Simulation summary

Formula & Symmetry & Functional & Result & expt. \\
\hline
sodium metasilicate (Na₂SiO₃) & Cmc2₁ & HSE06 & calculated band gap 5.75 eV & - \\
La₃InTe₆ & Cmc2₁ & MPB, on r2SCAN with the gap of HSE06 & least pitch of two waveguides at 1550 nm 1262 nm & - \\
ScHfSb & P4/nmm & G0W0 from r2SCAN & lifetime of electrons at 2 eV by G0W0 3.28 fs; inelastic mean free path of electrons at 2 eV by G0W0 0.7 nm; inelastic mean free path of electrons at 5 eV by G0W0 0.4 nm; lifetime of holes at 2 eV by G0W0 5.4 fs; inelastic mean free path of holes at 2 eV by G0W0 1.6 nm & - \\
AgCuAl₂S₄ (0 0 1) & I4̄2m & r²SCAN & surface energy 0.46 J/m2 & - \\
Gd₃AlO₆ & Cmc2₁ & a switching path (energies and Berry phases in r2SCAN+rVV10) & ideal switching field 71.9 MV/cm & - \\
MgOsO₄ & Cmmm & r²SCAN & bulk modulus 168 GPa & - \\
Mo4GaAlC2 & P-6m2 & r²SCAN & volume 13.2 Å³/atom & - \\
Sc₂ZnSi₂ & C2/m & r²SCAN & phonon-limited resistivity at 300 K along the best direction in r2SCAN, with any correction for spin-orbit coupling 48.39 μΩ cm & - \\
BaCaTi2O6 & I4mm & HSE06, of the electrons alone, at long wavelengths & birefringence 0.098; refractive index 2.145 & - \\
Mg₂OSe & Pmmn & Boltzmann equation in r2SCAN & share of the lattice thermal conductivity that is tunnelling between modes in r2SCAN at 300 K 4.49 %; ratio of the best direction's lattice thermal conductivity to the worst's at 300 K by the Boltzmann equation in r2SCAN 1.98; lattice thermal conductivity in its worst direction at 300 K by the Boltzmann equation in r2SCAN 5.61 W/(m K); mean width of the phonons, as a share of their frequency, in r2SCAN at 300 K 2.0 %; mean lattice thermal conductivity at 300 K by the Boltzmann equation in r2SCAN 7.73 W/(m K) & - \\
CaIn2P2 & P63/mmc & r²SCAN & volume 24.8 Å³/atom & volume = 24.39 Å³/atom (90 K, diffraction) \\
Pr₃Rh₇Pd₂ & R3̄m & r²SCAN & width of the hyperbolic range of photon energy 0.00 eV; chroma C* 4; lightness L* 83; redness a* 3; yellowness b* 3; least plasma energy over polarisations 2.81 eV & - \\